Computed values

Compound  Space group  System  Theory  Remark  Result  measured
B2Al3N4P  I-4m2  -  PBEsol  -  volume 9.8 Å³/atom  -
ZnIn3AsSe4  P1  -  PBE0  -  calculated smallest direct gap 2.332 eV  -
intermetallic MnRhCoAl  P-43m  -  HSE06  doubtful: it includes the strain energy of another functional's geometry  energy of formation -0.63 eV/atom  -
intermetallic FeAu5  C2/m  -  r2SCAN-L  -  net moment 0.52 μB/atom  -
intermetallic Nb2MoIr3Co6  Pmmm  +2.4% biaxial strain in the (001) plane, other dimensions held  PBEsol  -  mean distance to the nearest neighbour 2.603 Å; shortest distance from Nb to its first shell of neighbours 2.559 Å; longest distance from Nb to its first shell of neighbours 2.729 Å  -
ZnHg2SSe2  P3m1  at 1.5 GPa  PBEsol  -  density of states within about 0.2 eV of the Fermi level 0.418 states/eV per atom  -
C54 TiGe2  Fddd  +3% uniaxial strain along [100]  r2SCAN  -  volume 16.2 Å³/atom  unstrained TiGe2 (Fddd): volume 15.97 Å³/atom (diffraction)
HfVO4  C2/m  -  MS2  -  net moment 0.17 μB/atom  -